First-principles data

| formula | space group | case | functional | remark | result | lab value |
|---|---|---|---|---|---|---|
| La2LiZnSi2 | P-6m2 | - | r²SCAN | - | resistivity from phonons at 300 K (in the basal plane) 89.77 μΩ cm; resistivity from phonons at 300 K (along c) 107.5 μΩ cm; electron-phonon coupling constant λ 0.586; electrons' mean free path at 300 K 2.871 nm | - |
| YPtP | P-6m2 | - | PBEsol | - | resistivity from phonons at 300 K (in the basal plane) 32.56 μΩ cm; resistivity from phonons at 300 K (along c) 25.86 μΩ cm; electron-phonon coupling constant λ 0.459; electrons' mean free path at 300 K 6.391 nm | - |
| ZrTiGe | P4/nmm | - | r²SCAN | - | resistivity from phonons at 300 K (in the basal plane) 26.73 μΩ cm; resistivity from phonons at 300 K (along c) 126.4 μΩ cm; electron-phonon coupling constant λ 0.412; electrons' mean free path at 300 K 3.721 nm | - |
| cubic ReO3 | - | [111] axis strained by +1.5%, remaining dimensions unchanged | r²SCAN | - | resistivity from phonons at 300 K (in the basal plane) 6.591 μΩ cm; resistivity from phonons at 300 K (along c) 6.364 μΩ cm; electron-phonon coupling constant λ 0.243; electrons' mean free path at 300 K 21.20 nm | unstrained ReO3 (Pm-3m): resistivity = 6.95 μΩ cm (300 K), resistivity = 9.2 μΩ cm (295 K) |
| ScZn2 | P-62m | - | PBEsol | - | resistivity from phonons at 300 K (in the basal plane) 60.57 μΩ cm; resistivity from phonons at 300 K (along c) 22.49 μΩ cm; electron-phonon coupling constant λ 0.364; electrons' mean free path at 300 K 5.391 nm | - |
| Ba2ZnCu | P4/mmm | at the lattice parameters of Ba2AuCu | r²SCAN | - | resistivity from phonons at 300 K (in the basal plane) 61.33 μΩ cm; resistivity from phonons at 300 K (along c) 56.74 μΩ cm; electron-phonon coupling constant λ 1.172; electrons' mean free path at 300 K 2.155 nm | - |
| NbCoSi | P-62m | - | r²SCAN | doubtful | resistivity from phonons at 300 K (in the basal plane) 253.7 μΩ cm; resistivity from phonons at 300 K (along c) 94.40 μΩ cm; electron-phonon coupling constant λ 0.411; electrons' mean free path at 300 K 1.908 nm | - |
| Ta3TiVN5 | P3m1 | - | r²SCAN | - | resistivity from phonons at 300 K (in the basal plane) 29.25 μΩ cm; resistivity from phonons at 300 K (along c) 168.7 μΩ cm; electron-phonon coupling constant λ 0.428; electrons' mean free path at 300 K 12.64 nm | - |
| SrY2P | R-3m | at the lattice parameters of CaY2P | PBEsol | - | resistivity from phonons at 300 K (in the basal plane) 52.80 μΩ cm; resistivity from phonons at 300 K (along c) 101.4 μΩ cm; electron-phonon coupling constant λ 0.325; electrons' mean free path at 300 K 4.130 nm | - |
| Nb3Si2 | P4/mbm | - | r²SCAN | - | resistivity from phonons at 300 K (in the basal plane) 37.96 μΩ cm; resistivity from phonons at 300 K (along c) 87.18 μΩ cm; electron-phonon coupling constant λ 0.699; electrons' mean free path at 300 K 3.092 nm | - |
| Y3Ir2Zn | P4/mmm | at the lattice parameters of Y3Ir2Au | r²SCAN | - | resistivity from phonons at 300 K (in the basal plane) 15.77 μΩ cm; resistivity from phonons at 300 K (along c) 24.49 μΩ cm; electrons' mean free path at 300 K 12.23 nm | - |
| TiNbCAs | P-6m2 | - | r²SCAN | - | resistivity from phonons at 300 K (in the basal plane) 42.77 μΩ cm; resistivity from phonons at 300 K (along c) 48.82 μΩ cm; electron-phonon coupling constant λ 0.203; electrons' mean free path at 300 K 9.348 nm | - |
| CaAgSi3 | I4mm | - | r²SCAN | - | resistivity from phonons at 300 K (in the basal plane) 21.54 μΩ cm; resistivity from phonons at 300 K (along c) 103.8 μΩ cm; electron-phonon coupling constant λ 0.771; electrons' mean free path at 300 K 6.532 nm | - |
| BaPtGaSn2 | I4mm | - | r²SCAN | - | resistivity from phonons at 300 K (in the basal plane) 29.13 μΩ cm; resistivity from phonons at 300 K (along c) 21.51 μΩ cm; electron-phonon coupling constant λ 0.375; electrons' mean free path at 300 K 10.95 nm | - |
| GaZn5 | P-3m1 | - | PBEsol | doubtful | resistivity from phonons at 300 K (in the basal plane) 6.072 μΩ cm; resistivity from phonons at 300 K (along c) 7.992 μΩ cm; electron-phonon coupling constant λ 0.646; electrons' mean free path at 300 K 10.02 nm | - |
| Mg2Y3In | P-3m1 | - | r²SCAN | - | resistivity from phonons at 300 K (in the basal plane) 44.54 μΩ cm; resistivity from phonons at 300 K (along c) 46.89 μΩ cm; electron-phonon coupling constant λ 0.276; electrons' mean free path at 300 K 4.989 nm | - |
| AuAgCu | I4mm | - | r²SCAN | - | resistivity from phonons at 300 K (in the basal plane) 3.076 μΩ cm; resistivity from phonons at 300 K (along c) 3.796 μΩ cm; electron-phonon coupling constant λ 0.211; electrons' mean free path at 300 K 27.07 nm | - |
| Au6Ag | P4/mmm | - | r²SCAN | - | resistivity from phonons at 300 K (in the basal plane) 5.297 μΩ cm; resistivity from phonons at 300 K (along c) 5.997 μΩ cm; electron-phonon coupling constant λ 0.156; electrons' mean free path at 300 K 32.63 nm | - |
| Ti4GaSi | I422 | - | r²SCAN | - | resistivity from phonons at 300 K (in the basal plane) 51.11 μΩ cm; resistivity from phonons at 300 K (along c) 19.39 μΩ cm; electron-phonon coupling constant λ 0.340; electrons' mean free path at 300 K 4.379 nm | - |
| Ta4C2PS | P-6m2 | - | r²SCAN | - | resistivity from phonons at 300 K (in the basal plane) 28.25 μΩ cm; resistivity from phonons at 300 K (along c) 66.31 μΩ cm; electron-phonon coupling constant λ 0.753; electrons' mean free path at 300 K 4.401 nm | - |
| MgY2Cu | P4/mmm | - | PBEsol | doubtful | resistivity from phonons at 300 K (in the basal plane) 44.26 μΩ cm | - |
| Hf3MoC2Si2 | P3m1 | - | r²SCAN | - | resistivity from phonons at 300 K (in the basal plane) 31.62 μΩ cm; resistivity from phonons at 300 K (along c) 66.66 μΩ cm; electron-phonon coupling constant λ 0.547; electrons' mean free path at 300 K 4.994 nm | - |
| RuRh | P4/nmm | - | r²SCAN | - | resistivity from phonons at 300 K (in the basal plane) 8.232 μΩ cm; resistivity from phonons at 300 K (along c) 10.72 μΩ cm; electron-phonon coupling constant λ 0.604; electrons' mean free path at 300 K 5.514 nm | - |
| BaSrZn | P4/mmm | at the lattice parameters of BaCaZn | r²SCAN | - | resistivity from phonons at 300 K (in the basal plane) 36.16 μΩ cm; resistivity from phonons at 300 K (along c) 54.18 μΩ cm; electron-phonon coupling constant λ 0.405; electrons' mean free path at 300 K 4.928 nm | - |